Calculated properties

Compound & Space group & System & lab value & Functional & Remark & E$_{form}$ [eV atom⁻¹] \\
\hline
hafnon (HfSiO$_{4}$) & - & - & formation enthalpy = -3.542 eV/atom (powder, 298 K, drop solution calorimetry) & SCAN & doubtful: it includes the strain energy of another functional's geometry & -3.5 \\
SnBiSbTe$_{4}$ & R$\bar{3}$m, No. 166 & freestanding sheet, 1L nanosheet & - & LAK & doubtful: it includes the strain energy of another functional's geometry & -0.1 \\
rhombohedral GeBiSbTe4 & R3m & freestanding sheet, layer count 1 & - & optB86b-vdW & doubtful: it includes the strain energy of another functional's geometry & -0.1 \\
Hg5Se2Te3 & C2 & - & - & PET-OMat-S+D3(BJ) (machine-learned potential) & - & -0.1 \\
sellaite (MgF$_{2}$) & - & - & formation enthalpy = -1124 kJ/mol, or -3.883 eV/atom (rutile) & GGA-PBEsol & doubtful: it includes the strain energy of another functional's geometry & -3.5 \\
Cu$_{2}$Al$_{3}$ & R$\bar{3}$m, No. 166 & - & - & GGA-PBE & - & -0.1 \\
TiCo2Al2 & I4mm & - & - & GGA-PBE & doubtful: it includes the strain energy of another functional's geometry & -0.4 \\
SnGeSi$_{8}$ & P1, No. 1 & - & - & GGA-PBEsol & - & 0.0 \\
NaLiTaNbO$_{6}$ & R3, No. 146 & - & - & r²SCAN & - & -2.8 \\
TiCrV$_{2}$O$_{8}$ & C2/m, No. 12 & - & - & GGA-PBE & - & -2.4 \\
anatase-type SnO$_{2}$ & - & - & SnO2 (rutile, P42/mnm): formation enthalpy = -138.8 kcal/mol, or -2.006 eV/atom & r²SCAN & doubtful: it includes the strain energy of another functional's geometry & -1.9 \\
tungstenite (WS$_{2}$) & P6$_{3}$/mmc, No. 194 & - & formation enthalpy = -259.4 kJ/mol, or -0.8962 eV/atom (hexagonal, 298 K) & DFT-LDA & - & -1.0 \\
TeSe5 & P1 & - & - & PBE+D3 & doubtful: it includes the strain energy of another functional's geometry & 0.0 \\
SrAlSi & P$\bar{6}$m2, No. 187 & - & - & WC & doubtful: it includes the strain energy of another functional's geometry & -0.4 \\
Pb$_{2}$SnO$_{3}$ & P2$_{1}$/m, No. 11 & freestanding sheet, 1L nanosheet & - & MACE-MPA-0 (machine-learned potential) & doubtful: it includes the strain energy of another functional's geometry & -1.3 \\
Ge$_{5}$Si$_{3}$ & P3m1, No. 156 & - & - & GGA-PBE & - & 0.0 \\
KAg$_{3}$H$_{2}$N$_{2}$ & R3m, No. 160 & - & - & GGA-PBE & - & 0.6 \\
AlIn$_{2}$As$_{3}$ & Cmc2$_{1}$, No. 36 & - & - & DFT-LDA & doubtful: it includes the strain energy of another functional's geometry & -0.3 \\
LaSiGeTaO$_{8}$ & I$\bar{4}$m2, No. 119 & - & - & rSCAN & doubtful: it includes the strain energy of another functional's geometry & -2.8 \\
MgCdPbO$_{4}$ & Imma, No. 74 & - & - & DFT-LDA & - & -1.7 \\
Na$_{3}$Li$_{3}$ZnGa$_{2}$ & Cm, No. 8 & - & - & PET-OMat-S (machine-learned potential) & doubtful & -0.1 \\
HfNbN$_{2}$ & P$\bar{3}$m1, No. 164 & - & - & DFT-LDA & - & -1.9 \\
In$_{3}$GaSb$_{4}$ & P$\bar{4}$3m, No. 215 & - & - & GGA-PBEsol & - & -0.1 \\
Y3ScIn4Al4N12 & P3m1 & - & - & GGA-PBEsol & - & -0.9 \\